## Rb2HgI2F2 (space group I4/mmm)
hybrid DFT (HSE06) results
theoretical minimum direct band gap: 3.22 eV
theoretical energy gap including spin-orbit interaction: 2.75 eV
theoretical Eg^dir (with SOC): 2.90 eV

## aluminum oxide (space group C2/c)
hybrid DFT (HSE06) results
theoretical minimum direct band gap: 6.80 eV
theoretical energy gap including spin-orbit interaction: 6.81 eV
expt.: Al2O3 (R-3c): band gap 8.8 eV; Al2O3 (phase not stated): band gap 8.8 eV

## CsCrH4 (space group C2/m)
hybrid DFT (HSE06) results
theoretical minimum direct band gap: 2.83 eV

## C10H20O2 (space group P21)
hybrid DFT (HSE06) results
theoretical minimum direct band gap: 7.22 eV
theoretical energy gap including spin-orbit interaction: 7.22 eV